Computed values

## GeBi₂S₂Te₂ in R3m, no. 160, freestanding sheet, 2 layers
HSEsol results
remark: doubtful
VBM depth below vacuum: 5.43 eV

## HfZrS2Se2 in Cm, sheet, 2 layers
PBE+D3(BJ) results
VBM depth below vacuum: 5.69 eV

## β-Ga₂O₃ in C2/m, no. 12, (001) face, 5.7 Å film
PBE results
VBM depth below vacuum: 6.78 eV

## In2TeSe in R3m, sheet, 2 layers
PBE+D4 results
remark: doubtful
VBM depth below vacuum: 5.06 eV

## RbKBrI in P4/mmm, no. 123, (110) face, 14.1 Å film
PBE results
VBM depth below vacuum: 5.78 eV

## rutile GeO2 in P42/mnm, (100) surface, 8.8 Å film
HSE06@PBE results
VBM depth below vacuum: 9.87 eV

## rutile HfO2 in P42/mnm, (100) surface, 7.3 Å film
PBEsol results
VBM depth below vacuum: 7.62 eV

## Ca₂SbBr in P-6m2, no. 187, (11-20) face, 10.6 Å film
PBE+D3(BJ) results
VBM depth below vacuum: 4.44 eV

## NaCl-type CaTe, (110) face, 11.1 Å film
PBE+D3(BJ) results
VBM depth below vacuum: 4.19 eV

## rutile TiO₂, (110) face, 13.0 Å film
r2SCAN+rVV10 results
VBM depth below vacuum: 7.80 eV
experimental value: ionisation energy = 8 eV ((110) face)

## BiSbSeTe₂ in R3m, no. 160, freestanding sheet, 2 layers
HSE06@PBE results
remark: doubtful
VBM depth below vacuum: 4.90 eV

## YAgTe₂ in P-42₁m, no. 113, (100) face, 13.8 Å film
PBEsol results
VBM depth below vacuum: 5.35 eV

## Li₂AgAlN₂ in Pmn2₁, no. 31, (100) face, 4.8 Å film
HSE06@PBE results
remark: doubtful: the cells may differ in a second way, such as a distortion that only some of them made, so their differences needn't come from the stated change
VBM depth below vacuum: 4.34 eV

## β-InSe, freestanding sheet, 2 layers
r2SCAN+D3(BJ) results
VBM depth below vacuum: 5.92 eV

## As₂Se₃, neutral Se on the As site (SeAs) in a sheet, 30-atom cell
HSE06@PBE results
remark: doubtful
VBM depth below vacuum: 5.38 eV

## YSc₂N₃ in I4/mmm, no. 139, (110) face, 4.6 Å film
PBEsol results
VBM depth below vacuum: 2.96 eV

## 2H-SiC, (10-10) face, 10.7 Å film, hydrogen-capped
r2SCAN results
VBM depth below vacuum: 5.14 eV

## zinc-blende AlAs in F-43m, (110) surface, 6.1 Å film
SCAN results
VBM depth below vacuum: 5.59 eV
experimental value: AlAs (F-43m): ionisation energy = 6 eV

## ordered WSe₁.₅Te₀.₅ in P2₁/m, no. 11, freestanding sheet, 2 layers
LDA results
VBM depth below vacuum: 4.51 eV

## CuPt-type In₀.₅Ga₀.₅P, (11-20) face, 6.1 Å film
LDA results
VBM depth below vacuum: 5.54 eV

## Al₂NP in R3m, no. 160, (11-20) face, 6.9 Å film
PBEsol results
VBM depth below vacuum: 5.27 eV

## In₂AlSb₃ in I-4m2, no. 119, (100) face, 4.5 Å film
HSE06 results
VBM depth below vacuum: 5.26 eV

## Sc₂AlN₃ in P-3m1, no. 164, (10-10) face, 13.4 Å film
MS2 results
VBM depth below vacuum: 3.96 eV

## YSc2InN4 in I-4m2, (100) surface, 9.3 Å film
r2SCAN results
VBM depth below vacuum: 3.80 eV